Calculations on Sr₂ZrReO₆ (space group I4/m) with DFT (r2SCAN) yield a volume of 13.3 Å³/atom.
With DFT-PBEsol, we obtain for ZnPd(CN)₂ (space group Cmcm) a volume of 15.8 Å³/atom.
Calculations on CsBiF4 (space group P63/mmc) with hybrid DFT (HSE06) yield a volume of 20.4 Å³/atom.
Calculations on LiBH₄ (space group Fdd2) with hybrid DFT (HSE06) yield a volume of 9.4 Å³/atom.
Calculations on CsTiVF₆ (space group F4̄3m) with DFT (r2SCAN) yield a volume of 15.6 Å³/atom.
Calculations on Ce₂Sn₃As₅ (space group R3̄m) with DFT (r2SCAN) yield a volume of 25.7 Å³/atom.
With DFT (r2SCAN), we obtain for MgTa₂O₆ (space group P4₂/mnm) a volume of 11.4 Å³/atom. Experiment gives it a volume of 11.38 Å³/atom (diffraction).
Calculations on K₂(BH₄)H (space group R3m) with DFT-PBE yield a volume of 15.6 Å³/atom.